Simulation summary

[DFT (PBE)] GaS (gallium sulfide), isolated sheet, +1.5% in-plane biaxial strain: EA = 4.09 eV
[DFT (PBE)] Hf₃N₂O₃ (Cmcm), uniaxially strained by -0.75% along [100]: calculated minimum direct band gap = 3.489 eV
[DFT (r2SCAN)] Bi₂RuAlO₆ (bismuth ruthenium aluminum oxide) (Fm3̄m) (remark: doubtful): magnetic moment = 0.11 μ_B/atom
[DFT (PBEsol)] InGaScAlO₆ (Cm): min. O–1NN distance = 1.779 Å, longest O bond length in the first coordination shell = 2.073 Å
[AM05] Ba2ZrRuO6 (P4/mmm) (remark: not the ground state; doubtful): magnetic moment = 0.00 μ_B/atom
[PBEsol+D3] SnO₂ (tin oxide) (P6₂22) (remark: doubtful: it includes the strain energy of another functional's geometry): energy relative to the Fddd phase = 4.96 meV atom⁻¹
[PBE+rVV10L] 1T-VTe₂, uniaxially strained by +1% along [0001]: calculated band-gap energy = 0.00 eV
[PET-MAD-S 1.6 (machine-learned potential)] Ca2SrTi3O9 (Amm2), -1.5% uniaxial strain along [100]: volume = 11.6 A^3/atom
[DFT (r2SCAN)] FeCoMn intermetallic (P3m1) (remark: doubtful: it includes the strain energy of another functional's geometry): enthalpy of formation = 0.38 eV per atom
[DFT (r2SCAN)] Al₂ZrO₅ (aluminum zirconium oxide) (Cmcm), (001) plane strained biaxially by +1%: mh* (harmonic average over directions) = 1.152 m₀, total energy per atom referenced to zero strain = 2.163 meV atom⁻¹, avg. in-plane stress (+ = tension) = 3.088 GPa
[DFT (r2SCAN)] Nb₃WO₈ (niobium tungsten oxide) (Cmmm), (010) plane strained biaxially by +1%: longest Nb bond length in the first coordination shell = 2.128 Å, strain perpendicular to the (010) plane = -0.392 %
[GFN1-xTB (tight binding)] MoSeS (P6̄m2), under biaxial strain of +1.5% in the (0001) plane, other dimensions fixed (remark: doubtful: it relaxed to a cell whose proportions differ from the given one's by over 8%): mh* (harmonic average over directions) = 1.272 m₀, total energy per atom referenced to zero strain = 4.524 meV atom⁻¹, avg. in-plane stress (+ = tension) = 2.454 GPa
[revPBE] ScSnSe₂I (I4̄m2), uniaxially strained by +3% along [001]: volume = 35.8 A^3/atom
[DFT (LDA)] Fe2Ni4GeSi (P4/mmm): volume = 10.6 A^3/atom
[MACE-MPA-0 (machine-learned potential)] AlIn3O6 (R3): volume = 11.9 A^3/atom
[DFT (r2SCAN)] LaCrTeO₆ (P3̄1c), uniaxially strained by +1.5% along [112̄0]: magnetic moment = 0.33 μ_B/atom
[hybrid DFT (HSE06)] PbHfO3 (P4mm): calculated band-gap energy = 3.30 eV [observed: PbHfO3 (perovskite, Pbam): band gap 3.4 eV (optical measurement)]
[DFT (PBE)] La₄O₄SSe (P2/m), (001) plane strained biaxially by +1.2%: effective mass of electrons = 1.00 m₀
[PET-OMat-S (machine-learned potential)] Pt₃PdSi₄ (platinum palladium silicide) (Pm), (001) plane strained biaxially by -2.4%: total energy per atom referenced to zero strain = 14.69 meV atom⁻¹, avg. in-plane stress (+ = tension) = -6.344 GPa
[DFT (r2SCAN)] V₂Bi₂Ga₂O₉ (vanadium bismuth gallium oxide) (Pbam): maximum local spin moment = 1.780 μ_B
[DFT (PBEsol)] Li₃Pd intermetallic (I4/mmm): calculated band-gap energy = 0.00 eV
[B3LYP] Y₂TaNbO₈ (yttrium tantalum niobium oxide) (C2): calculated band-gap energy = 5.50 eV
[DFT (PBE)] Sn2STe (P4/mmm), at 0.5 GPa: lowest zone-center optical phonon frequency (negative if imaginary) = -115.8 cm⁻¹
[DFT (PBEsol)] Fe2Co3Ni3 (P-4m2), +2.25% biaxial strain in the (001) plane, other dimensions held: average nearest-neighbor distance = 2.476 Å, min. Ni–1NN distance = 2.478 Å, longest Ni bond length in the first coordination shell = 2.533 Å